First-principles data

compound; symmetry; case; measured; theory; remark; result
HfZr5N6; P-6m2; neutral N vacancy (site 2 of 3), 36-atom cell; -; optB88-vdW; -; DOS near EF (about ±0.4 eV) 0.301 states/eV per atom
Y2Zn17; #166; -; -; optB88-vdW; -; DOS near EF (about ±0.4 eV) 0.241 states/eV per atom
Si5C3; #6; neutral silicon vacancy (VSi) (site 2 of 5), calculated in a cell of 32 atoms; -; PBEsol; -; DOS near EF (about ±0.4 eV) 0.193 states/eV per atom
Ni3PdSi4; #6; indium at the silicon position (InSi) (site 4 of 4), 25% In doping; -; PBEsol; -; DOS near EF (about ±0.4 eV) 0.289 states/eV per atom
Mo2GeSi3; #38; -; -; PBEsol; -; DOS near EF (about ±0.4 eV) 0.147 states/eV per atom
La3In; Fm-3m; -; -; PBE; -; DOS near EF (about ±0.4 eV) 1.686 states/eV per atom
ZrAl3; C2/m; neutral B interstitial, 32-atom cell; -; LDA; -; DOS near EF (about ±0.4 eV) 0.310 states/eV per atom
PdPt7GeSi7; P1; -; -; PBEsol; -; "DOS near EF (about ±0.4 eV) 0.260 states/eV per atom; mixing energy relative to Pt8GeSi7 and Pd8GeSi7 in the Pm structure -2.646 meV per atom"
Pd2Co3; #12; -; -; PBE; -; "DOS near EF (about ±0.4 eV) 1.035 states/eV per atom; spin polarization near the Fermi level -68.24 %; largest single-site spin moment (m_max) 1.962 μB"
In3GaTe4; #2; cadmium at the indium position (CdIn) (site 1 of 2), site fraction 1/12; -; PBE; -; DOS near EF (about ±0.4 eV) 0.384 states/eV per atom
Co; #229; -; Co (Im-3m): ordered moment = 1.7 μB (film, for Co); WC; -; "DOS near EF (about ±0.4 eV) 1.465 states/eV per atom; spin polarization near the Fermi level -78.80 %; largest single-site spin moment (m_max) 1.800 μB"
LuScSbBi; R3m; neutral Bi vacancy, 28-atom cell; -; PBE; -; DOS near EF (about ±0.4 eV) 0.300 states/eV per atom
GeSi4C; #156; neutral germanium vacancy (VGe), calculated in a cell of 24 atoms; -; PBEsol; -; DOS near EF (about ±0.4 eV) 0.218 states/eV per atom
Pd5CdSe; #123; platinum at the palladium position (PtPd) (11-fold site), 10% Pt doping; -; PBE; -; DOS near EF (about ±0.4 eV) 0.380 states/eV per atom
InGaNAs; #156; -; -; PBEsol; -; DOS near EF (about ±0.4 eV) 0.089 states/eV per atom
SnGe5Si2; #156; antimony at the tin position (SbSn), site fraction 1/4; -; PBEsol; -; DOS near EF (about ±0.4 eV) 0.181 states/eV per atom
WMoTe4; -; scandium at the molybdenum position (ScMo) in a sheet, site fraction 1/6; -; r2SCAN; -; DOS near EF (about ±0.4 eV) 0.275 states/eV per atom
orthorhombic Co2P; -; -; -; revPBE; doubtful; DOS near EF (about ±0.4 eV) 0.913 states/eV per atom
Ge3Sn; #31; -; -; PBE; -; DOS near EF (about ±0.4 eV) 0.082 states/eV per atom
WMoB4; #164; neutral molybdenum vacancy (VMo), calculated in a cell of 48 atoms; -; PBE; -; DOS near EF (about ±0.4 eV) 0.274 states/eV per atom
Si7C; #146; -; -; r2SCAN; doubtful; "DOS near EF (about ±0.4 eV) 0.111 states/eV per atom; alloy formation energy referenced to the Ia-3 phases of silicon and carbon 52.98 meV per atom"
Zr3CN; R3c; neutral C-on-N antisite, 30-atom cell; -; PBE; -; DOS near EF (about ±0.4 eV) 0.624 states/eV per atom
Fe2CoPt2Ni3; #12; zinc at the iron position (ZnFe) (site 1 of 2), 25% Zn doping; -; PBE; -; "DOS near EF (about ±0.4 eV) 0.908 states/eV per atom; spin polarization near the Fermi level -49.96 %; net spin magnetisation per cell 16.96 μB; largest single-site spin moment (m_max) 2.960 μB"
In2AlN2P; P3m1; As substituting for P (next to 3 Al and 1 In), 1 in 6; -; LDA; -; DOS near EF (about ±0.4 eV) 0.079 states/eV per atom